First-principles data

| Formula | Space group | System | measured | Functional | Calculated band gap [eV] |
|---|---|---|---|---|---|
| In3Ga3Sb2P4 | Cm | - | - | WC | 0.0 |
| GaS (gallium(II) sulfide) | R-3m | +3.38% [1-100]/[0001] shear strain | GaS (3-layer polytype, R-3m): band gap 2.55 eV (film, room-temperature photoluminescence) | HSE06+D3(BJ) | 2.4 |
| Ba2MgIn3 | Cm | at 0.5 GPa | - | HSE12s+SOC | 0.0 |
| chalcopyrite zinc tin arsenide | - | uniaxial strain ε = -1.6% along [001] | unstrained ZnSnAs2 (I-42d): band gap 0.7 eV (polycrystal, thermal gap from Arrhenius slope of high-temperature conductivity) | r²SCAN | 0.3 |
| HIrS2 | P3m1 | - | - | WC | 1.4 |
| SrCaHf3O8 | Cm | - | - | HSE | 5.9 |
| tetradymite-type Sb2SeTe2 | R-3m | +4.5% shear strain between [1-100] and [0001] | unstrained Sb2SeTe2 (R-3m): band gap 0.34 eV (296 K, optical transmission) | GW (G₀W₀@HSE06) | 0.4 |
| Nb3Ge5As | C2 | - | - | DFT-LDA | 0.0 |
| Mg2BN2Cl | C2/c | with the lattice vectors of Mg2BN2Br | - | GGA-PBEsol | 3.2 |
| NiAs-type magnesium selenide | - | - | MgSe (zinc blende, F-43m): band gap 4.05 eV (300 K) | vdW-DF-C09 | 2.4 |
| CdBi3N | Pm-3m | - | - | HISS | 0.0 |
| Ca3Ta2O8 | R-3m | - | - | DFT-LDA | 4.0 |
| LaY2LuO6 | P3m1 | under biaxial strain of -1% in the (0001) plane | - | HSE | 5.5 |
| ordered AuSn0.5Ge0.5Br3 | R-3 | - | - | Hartree-Fock | 7.1 |
| La2Pt2Al | Immm | with the lattice vectors of La2Ni2Al | - | HISS | 0.0 |
| ordered YFe2Si1.5Ge0.5 | Amm2 | - | - | PBEsol+DMFT | 0.0 |